## nickel cobalt germanide (NiCo6Ge) (P-6m2, No. 187), biaxially strained by -0.75% in the (0001) plane
DFT (LDA) results
total magnetic moment per atom: 1.06 μB per atom

## Fe-Ga-Al compound Fe6GaAl5 (Cmmm, No. 65), ferromagnetic (001) sheets with alternating magnetization
DFT-r2SCAN results
total magnetic moment per atom: 0.00 μB per atom

## CsNpCuS3 (Cmcm), +3% uniaxial strain along [010]
HISS results
total magnetic moment per atom: 0.50 μB per atom

## NaMnAsO4 (I-4, No. 82)
DFT (LDA) results
total magnetic moment per atom: 0.71 μB per atom

## Fe3Ge (Fm-3m), +2% biaxial strain in the (110) plane
HLE17 results
total magnetic moment per atom: 1.84 μB per atom
expt.: unstrained Fe3Ge (Fm-3m): saturation moment per atom 1.323 μB (saturation magnetisation)

## Mg3HfTi2Ag6 (Cmmm), on the lattice of Mg3HfTi2Pd6
DFT-PBEsol results
total magnetic moment per atom: 0.18 μB per atom

## manganese titanium chloride (MnTiCl6) (R-3, No. 148), under +3.38% shear between [11-20] and [0001]
PBEsol+SOC results
total magnetic moment per atom: 0.62 μB per atom

## magnesium iron oxide (Mg2FeO4) (Cmmm, No. 65), magnetic ordering: 120° spiral
DFT-HSE06 results
total magnetic moment per atom: 0.00 μB per atom

## Ti-Mn-Pd compound Ti4Mn3Pd (P4/mmm, No. 123), uniaxial strain ∥ [110]: +1.6%, transverse dimensions constant
DFT-r2SCAN results
remark: doubtful
total magnetic moment per atom: 0.18 μB per atom

## CmO2 (Fm-3m), -0.5% biaxial strain in the (111) plane
PBEsol+SOC results
total magnetic moment per atom: 1.86 μB per atom

## W-Mo-Fe compound W5Mo4Fe (P4/mmm, No. 123), in the unit cell of Nb5Mo4Fe
DFT-PBEsol results
total magnetic moment per atom: 0.22 μB per atom

## hafnium iron nitride (Hf2FeN) (P6_3/mmc, No. 194), in the unit cell of Hf2GaN
LDA (VWN) results
total magnetic moment per atom: 0.26 μB per atom

## Mn-Pd-Zn compound MnPd3Zn4 (P4/mmm, No. 123), biaxially strained by +1% in the (001) plane
DFT-r2SCAN results
total magnetic moment per atom: 0.41 μB per atom

## Cr4ZrSe8 (P-3m1), spins alternating (10-10) planes
DFT-HSE06 results
total magnetic moment per atom: 0.01 μB per atom

## Cr3Zn3O8 (R-3m), spins up-up-down
DFT (LDA) results
total magnetic moment per atom: 0.19 μB per atom

## Co-In-Ni compound Co5In2Ni (R3m, No. 160), biaxially strained by +1% in the (10-10) plane
DFT-HSE06 results
total magnetic moment per atom: 1.34 μB per atom

## Rh2CoAl3 (P4/mmm)
DFT-PBEsol results
total magnetic moment per atom: 0.04 μB per atom

## Lu-Mn-Rh compound LuMnRh2 (Pmmm, No. 47)
MS0 results
total magnetic moment per atom: 0.00 μB per atom

## molybdenum vanadium sulfide (Mo3VS8) (P-6m2, No. 187)
DFT (LDA) results
total magnetic moment per atom: 0.00 μB per atom

## BaLaFeNbO6 (Cm, No. 8)
DFT-PBEsol results
total magnetic moment per atom: 0.40 μB per atom

## scandium vanadium tantalum oxide (ScVTa2O8) (P2, No. 3), biaxially strained by +3% in the (001) plane
SCAN+rVV10 results
total magnetic moment per atom: 0.17 μB per atom

## SnTa2TiO8 (P2/m), at 7.5 GPa
DFT-r2SCAN results
total magnetic moment per atom: 0.10 μB per atom

## Sc4HfTaCo6 (I4/mmm)
DFT-HSE06 results
total magnetic moment per atom: 0.27 μB per atom

## TiOF (titanium(III) oxyfluoride) (P4_12_12, No. 92)
DFT-PBEsol results
total magnetic moment per atom: 0.32 μB per atom